Simulation summary

When ScP (Fm-3m) (cell parameters taken from ScAs) is calculated with GGA-PBE, the bulk modulus is 66 GPa. When ceria (CeO2) (+2.25% (001) biaxial strain, out-of-plane dimension fixed) is calculated with PET-OMat-S+D3(BJ) (machine-learned potential), the energy relative to the unstrained cell is 17.73 meV/atom and the mean in-plane stress, positive in tension is 9.005 GPa. We ran GGA-PBEsol on NiAs-type SnCu (P6_3/mmc) (+2% [0001] uniaxial strain) and found that its resistivity from phonons at 300 K (in the basal plane) is 5.231 μΩ cm, its resistivity from phonons at 300 K (along c) is 6.950 μΩ cm, its electron-phonon coupling constant λ is 0.330 and its electrons' mean free path at 300 K is 16.35 nm. We ran r²SCAN on MoAl3 (Pm-3m) and found that its net moment is 0.32 μB per atom. We ran GGA-PBEsol on Al3PAs2 (P3m1) and found that its calculated band gap is 1.26 eV. When body-centered cubic Mo ([111] axis strained by +3%, remaining dimensions unchanged) is calculated with revPBE, the density of states within about 0.2 eV of the Fermi level is 0.644 states/eV per atom, the mean Fermi velocity is 7.605 10⁵ m/s, the Drude plasma energy (mean over directions) is 8.132 eV, the Drude plasma energy (in the basal plane) is 8.112 eV, the Drude plasma energy (along c) is 8.173 eV and the resistivity times mean free path, ρλ (mean over directions) is 6.419 10⁻¹⁶ Ω m². When Mo (Im-3m) is measured, the product of resistivity and mean free path is 7.7 10⁻¹⁶ Ω m² (film, 295 K, by Fuchs' model, Fuchs-Sondheimer fit of resistivity against thickness). When unstrained Mo (Im-3m) is measured, the plasma energy is 5.78 eV (from infrared Drude fit, optical), the plasma energy is 7.5 eV and the plasma energy is 7.46 eV (Drude fit by eye to infrared optical constants). When BeHgS2 (P-4m2) is calculated with GGA-PBE, the hole mass (harmonic mean over directions) is 0.316 m_e. When BeZn2S3 (P3m1) is calculated with GLLB-SC, the hole mass (harmonic mean over directions) is 0.478 m_e. We ran SevenNet-0 (machine-learned potential) on antifluorite Ir2P and found that its energy of formation is -0.41 eV per atom. When PdRuGe (F-43m) is calculated with PET-OMat-S (machine-learned potential) (remark: without LO-TO splitting), the top optical phonon is 243 cm⁻¹. We ran PET-OMAD-S (machine-learned potential) on Ca3Ga3Sn2GeH3 (R3) and found that its shear modulus (Hill average) is 27.02 GPa, its Young's modulus (Hill average) is 68.27 GPa, its highest zone-centre vibration of the computed cell is 1235 cm⁻¹, its energy of mixing from CaGaGeH and CaGaSnH in the P3m1 structure is 5.432 meV/atom, its Poisson's ratio (Hill average) is 0.264 and its longitudinal speed of sound in a polycrystal is 4.199 km/s. We ran revPBE on CoAgAl3 (P3m1) and found that its calculated band gap is 0.00 eV.